First-principles data

Within DFT (PBE), In<sub>2</sub>Al<sub>2</sub>BN<sub>5</sub> (R3m) (at 12 gigapascals) is found to have a change in volume of -6.360 %. Rb2KCrF6 (Fm-3m) was studied in DFT (PBE), where its largest spin moment on one atom equals 2.736 μB. Within rVV10, GeSn<sub>3</sub>O<sub>4</sub> (P4mm) (keeping the CdSn<sub>3</sub>O<sub>4</sub> lattice) is found to have a mean distance to the nearest neighbour of 2.251 Å and a mean distance from the Ge site to its 4 nearest neighbours of 2.191 Å. Within DFT (PBE), rock-salt silver chloride (Fm-3m) (initial structure: P21/m) is found to have a static permittivity of 15.3. As measured, it has a static permittivity of 11.2 (298 K, at 1 MHz). scandium indium gallium nitride (Sc<sub>4</sub>InGaN<sub>6</sub>) (C2/m) was studied in PET-MAD-S 1.6 (machine-learned potential), where its bulk modulus equals 203 GPa. Within DFT (LDA), CuPt-ordered InGaSb<sub>2</sub> (R3m) is found to have an energy relative to the P-4m2 order of 6.478 meV/atom. NbMoSSe<sub>3</sub> (P3m1) (biaxially strained by +0.5% in the (0001) plane) was studied in rev-vdW-DF2, where its lattice constant a equals 3.355 Å, its lattice constant c equals 12.71 Å, its density equals 6.138 g/cm³, its mean distance to the nearest neighbour equals 2.536 Å, its shortest distance from Mo to its first shell of neighbours equals 2.444 Å and its longest distance from Mo to its first shell of neighbours equals 2.560 Å. Within PBE+D3(BJ), In<sub>3</sub>Al<sub>2</sub>As<sub>3</sub>P<sub>2</sub> (R3m) is found to have an energy of formation of -0.28 eV/atom. Within HSE06@PBE, calcium magnesium zinc oxide (Ca<sub>2</sub>MgZn<sub>3</sub>O<sub>6</sub>) (R3) is found to have a calculated band gap of 3.31 eV. Within SevenNet-l3i5 (machine-learned potential), RbZnCO<sub>3</sub>F (P-6m2) (remark: without LO-TO splitting) is found to have a top optical phonon of 1437 cm-1. Within DFT (PBEsol), ilmenite-type manganese metastannate (biaxially strained by -1.5% in the (0001) plane) is found to have a volume of 11.8 Å³/atom. Experiment gives unstrained MnSnO3 (R-3) a volume of 12.02 Å³/atom (diffraction). HfSi<sub>2</sub>O<sub>6</sub> (C222) was studied in DFT (PBE), where its density equals 3.524 g/cm³, its mean distance to the nearest neighbour equals 1.665 Å, its lattice constant a equals 5.215 Å, its lattice constant b equals 9.917 Å, its lattice constant c equals 6.025 Å and its mean distance from the Hf site to its 4 nearest neighbours equals 1.950 Å. Within DFT (PBE), Zr<sub>5</sub>Te<sub>2</sub>Se<sub>2</sub> (C2/m) is found to have a volume of 23.8 Å³/atom. niobium nitride (NbN) (P6<sub>3</sub>mc) was studied in DFT (PBEsol), where its volume equals 12.9 Å³/atom. Experiment gives NbN (Fm-3m) a volume of 10.47 Å³/atom (diffraction). h-BN (P63/mmc) (+1.5% biaxial strain in the (0001) plane) was studied in rev-vdW-DF2, where its volume equals 9.3 Å³/atom. Measurements on unstrained BN (P63/mmc) find a volume of 9.04 Å³/atom (diffraction). PbSi (Fm-3m) was studied in PET-OMAD-S (machine-learned potential), where its energy of formation equals 0.49 eV/atom. Within DFT (PBEsol), Nb<sub>4</sub>AsP<sub>3</sub> (C2) is found to have a lattice constant a of 4.737 Å, a lattice constant b of 11.36 Å, a lattice constant c of 4.737 Å, a density of 7.027 g/cm³ and a mean distance to the nearest neighbour of 2.524 Å. YSc4InN6 (Cm) (+1% biaxial strain in the (100) plane) was studied in PET-OMAD-S (machine-learned potential), where its volume equals 12.1 Å³/atom. Within DFT (PBE), Zn2Si2S3Te3 (C2/m) (+1.5% shear strain between [001] and [010]) is found to have a calculated band gap of 0.00 eV. Within rev-vdW-DF2, SnGeSTe (R3m) is found to have a volume of 26.3 Å³/atom. Within DFT (LDA), a sheet of MgSn2O3 is found to have a lattice constant a of 5.389 Å, a lattice constant b of 16.09 Å, a mean distance to the nearest neighbour of 2.035 Å and a height between the outermost atoms of 2.362 Å. lithium tantalum niobium oxide (Li<sub>2</sub>TaNbO<sub>6</sub>) (R3) (biaxially strained by +1.5% in the (0001) plane) was studied in DFT (PBE) (remark: doubtful), where its mean electron mass equals 2.95 m_e. potassium tantalum oxide (K<sub>3</sub>TaO<sub>8</sub>) (I-42m) (biaxially strained by +0.75% in the (001) plane) was studied in DFT (PBEsol), where its lowest optical phonon at the zone centre (negative if imaginary) equals 27.83 cm⁻¹, its mean electronic relative permittivity equals 2.734, its long-wavelength refractive index (mean over directions) equals 1.653 and its birefringence (extraordinary less ordinary index) equals 0.010. intermetallic NiPt (P3m1) (spin-restricted) was studied in DFT (PBEsol), where its calculated band gap equals 0.00 eV. In experiments on Pt0.5Ni0.5 (alloy, disordered fcc, Fm-3m), the band gap is 0 eV (a metal, no gap). magnesium aluminum oxide (Mg<sub>3</sub>Al<sub>2</sub>O<sub>6</sub>) (R3m) was studied in r²SCAN+D4, where its mean electron mass equals 0.37 m_e. Within DFT (PBE), an atomically thin sheet of cadmium bromide (CdBr<sub>2</sub>) is found to have a mean in-plane Young's modulus of the sheet of 22.11 N/m. Within DFT (PBE), HfNb4N5 (Immm) is found to have a calculated band gap of 0.00 eV. Within DFT (r2SCAN), SnGeO4 (I-4m2) is found to have a volume of 12.0 Å³/atom. Within PBE+D3(BJ), SnZrS<sub>2</sub>Se<sub>2</sub> (P2/m) is found to have a lowest optical phonon at the zone centre (negative if imaginary) of 36.81 cm⁻¹. Within DFT (PBEsol), barium dititanate (BaTi<sub>2</sub>O<sub>5</sub>) (C2) (biaxially strained by -2.4% in the (100) plane) is found to have a lattice constant a of 17.15 Å, a lattice constant b of 3.816 Å, a lattice constant c of 9.196 Å, a density of 5.322 g/cm³, a mean distance to the nearest neighbour of 1.943 Å and a shortest distance from Ti to its first shell of neighbours of 1.724 Å. Experimentally, BaTi2O5 (C2) has a = 16.909, b = 3.937, c = 9.419 Å (single crystal, on the paper's own axes). Experimentally, unstrained BaTi2O5 (monoclinic, C2) has a density of 5.2 g/cm³ (single crystal). CoNiSi4 (P4/mmm) (+2% biaxial strain in the (001) plane) was studied in DFT (PBEsol), where its volume equals 12.9 Å³/atom. hafnium tin oxide (Hf<sub>3</sub>SnO<sub>8</sub>) (I-42m) was studied in DFT (PBEsol) (remark: doubtful: it includes the strain energy of another functional's geometry), where its energy of formation equals -3.12 eV/atom.